Simulation summary

## Pd4Au5 [Immm]
HSE results
remark: doubtful: it includes the strain energy of another functional's geometry
formation energy from the elements: -0.11 eV/atom

## WSnS4 [Cm]
r2SCAN+rVV10 results
formation energy from the elements: -0.44 eV/atom

## Sb4SeTe5 [Imm2]
r2SCAN+D4 results
remark: doubtful: it includes the strain energy of another functional's geometry
formation energy from the elements: 0.03 eV/atom

## Sr2Pd2Ga [Fdd2]
HSE results
remark: doubtful: it includes the strain energy of another functional's geometry
formation energy from the elements: -0.77 eV/atom

## PdAu3 [P63/mmc]
AM05 results
remark: doubtful: it includes the strain energy of another functional's geometry
formation energy from the elements: -0.04 eV/atom
measured: PdAu3 (alloy, Fm-3m): formation enthalpy -32 kJ/mol (298 K, direct reaction calorimetry)

## BaCoSe2O8 [C2/m]
r²SCAN results
formation energy from the elements: -1.39 eV/atom

## Y2GaSi2 [Immm]
SCAN+rVV10 results
remark: doubtful: it includes the strain energy of another functional's geometry
formation energy from the elements: -0.77 eV/atom

## Mg3ZnV2O8 [R-3m]
BEEF-vdW results
remark: doubtful: it includes the strain energy of another functional's geometry
formation energy from the elements: -2.42 eV/atom